Computed values

Q: What does r²SCAN+D3(BJ) give for BFCl$_{2}$ in Cmcm (P = 3 GPa)?
A: The volume is 17.8 Å³/atom.

Q: What does HSE06 hybrid DFT give for Ni$_{4}$AlGe$_{3}$ in Im$\bar{3}$m?
A: The volume is 12.2 Å³/atom.

Task: estimate the BEEF-vdW result for Ti$_{2}$WAl$_{9}$ in Fmmm.
Answer: volume 15.5 Å³/atom

Task: estimate the HSE06 hybrid DFT result for GeSi$_{5}$C$_{6}$ in Pmm2.
Answer: volume 10.5 Å³/atom

Task: estimate the DFT (PBEsol) result for HgZn$_{3}$Te$_{3}$S in Cm.
Answer: volume 27.1 Å³/atom

Q: What does r2SCAN meta-GGA give for TiIr in Cmmm (biaxially strained by +1.5% in the (001) plane)?
A: The volume is 15.2 Å³/atom.
In the lab, unstrained TiIr (P4/mmm) shows a volume of 15.21 Å³/atom (diffraction).

Task: estimate the r2SCAN meta-GGA result for zinc silicon nitride in R3m (P = 9 GPa).
Answer: volume 10.0 Å³/atom

Task: estimate the DFT (PBEsol) result for zincblende mercury(II) sulfide (ε_[001] = -1%, uniaxial).
Answer: volume 25.6 Å³/atom
In the lab, unstrained HgS (F-43m) shows a volume of 25.05 Å³/atom (diffraction).

Q: What does DFT (PBEsol) give for BaMgIn$_{3}$ in I$\bar{4}$m2 (biaxially strained by +1% in the (001) plane)?
A: The volume is 28.9 Å³/atom.

Q: What does MACE-MPA-0 (machine-learned potential) give for Sc$_{2}$InAlN$_{4}$ in Pm?
A: The volume is 13.6 Å³/atom.

Task: estimate the DFT (PBEsol) result for CsRbNa$_{2}$Zr$_{2}$O$_{6}$ in Amm2.
Answer: volume 17.0 Å³/atom

Task: estimate the AM05 result for In3GaAs3Sb in Pm.
Answer: volume 28.6 Å³/atom